First-principles data

* cubic Pd₂NiGa (Fm3̄m, cubic): r²SCAN ε_2^inter(0.5 eV) 100, ε_2^inter(0.75 eV) 50, ε_2^inter(1 eV) 31, ε_2^inter(1.25 eV) 21, ε_2^inter(1.5 eV) 15, ε_2^inter(2 eV) 13
* orthorhombic sodium amide: r2SCAN shifted to the HSE06 gap n (E ∥ a, λ = 589 nm) 1.55, b-axis refractive index at 589 nm 1.62, real part of the refractive index for E ∥ c at 589 nm 1.52
* Y2FeAuC (P4/mmm): r²SCAN ħω_p (intraband, unscreened) 3.08 eV, minimum unscreened plasma energy over polarizations 2.97 eV, lowest plasmon energy 13.91 eV, absorptance averaged over the solar spectrum in the opaque limit 49 %, visible light transmittance of a 10 nm film 26 %, bandwidth of hyperbolic dispersion 0.00 eV
* CdIn2Po4 (I-4): r2SCAN+rVV10 occupation n_6p per Po atom 4.4, band center ε_6p − E_VBM of occupied Po states -2.16 eV
* BiCrCl6 (C2): r2SCAN+U+rVV10 hull distance 30 meV atom⁻¹, crystallographic density D_x 3.69 g/cm³, DFT+SOC formation energy -1.203 eV per atom
* monoclinic Hf₄Rh₂In₅ (P2/m, monoclinic): r²SCAN ε_2^inter(0.5 eV) 62, ε_2^inter(0.75 eV) 46, ε_2^inter(1 eV) 40, ε_2^inter(1.25 eV) 32, ε_2^inter(1.5 eV) 29, ε_2^inter(2 eV) 22
* monoclinic Na₂Nb₄O₁₁ (Cc, monoclinic): r²SCAN average Bader volume of Na 9.3 Å3, average Bader volume of Nb 8.9 Å3, average Bader volume of O 13.9 Å3
* InHCl (I4/mmm): r2SCAN+rVV10 magnitude of e²qQ/h at the H site 0.218 MHz, highest nuclear quadrupole resonance frequency of hydrogen 0.163 MHz, electric field gradient (EFG) V_zz at chlorine nuclei 0.70 ×10²¹ V/m², EFG asymmetry parameter η at the Cl site 0.00, magnitude of e²qQ/h at the Cl site 1.38 MHz, highest nuclear quadrupole resonance frequency of chlorine 0.690 MHz
* MnFe2Rh3 (P4/mmm): r²SCAN magnetic moment 2.31 μ_B/atom
* TaIrSi (P21/m): r²SCAN volume 14.7 Å3/atom [measured: TaIrSi (Pnma): volume 14.64 Å³/atom (diffraction)]
* monoclinic Ca₃Pd₄Zn₂ (C2/m, monoclinic): r²SCAN absorption cross section per unit volume of a small sphere in water from 400 to 700 nm 28 μm²/μm³, absorption cross section per unit volume of a small sphere in water from 700 to 1350 nm 7.7 μm²/μm³
* rhombohedral chromium gallium carbide (Cr₂GaC) (R3m, rhombohedral): r²SCAN largest sphere-integrated spin magnetisation 1.64 μ_B
* monoclinic Pm(CN₂)Cl (P2₁/m, monoclinic): r2SCAN shifted to the HSE06 gap refractive index extrapolated to infinite wavelength 2.09, ε_∞ 4.39, n at 589 nm 2.15, long-wavelength refractive-index anisotropy 0.446, birefringence at a wavelength of 589 nm 0.495, V_d 28
* Ca2AgScSe4 (P2/m): r²SCAN occupation n_4d per Ag atom 9.9, band center ε_4d − E_VBM of occupied Ag states -3.10 eV, occupation n_3d per Sc atom 1.6, occupation n_4p per Se atom 5.1, band center ε_4p − E_VBM of occupied Se states -2.70 eV
* monoclinic Sr₆Se₅ (C2/m, monoclinic): r2SCAN+rVV10 first-order pressure coefficient of the electronic gap -29.8 meV/GPa, computed volumetric deformation potential of the energy gap 1.16 eV, computed slope of the minimum direct gap vs. ln(V/V_0) 1.29 eV, bulk modulus 39.0 GPa
* rhombohedral CsLaIn₂Cl₆ (R3, rhombohedral): r2SCAN+rVV10 conduction-band density-of-states effective mass 17 m₀, conduction band effective density of states N_c at 300 K 1.7e+21 cm^-3, E_CB2 − E_CB1 0.04 eV, effective mass (holes) 5.4 m₀, m_dh* 7.8 m₀, effective DOS N_v (T = 300 K) 5.4e+20 cm^-3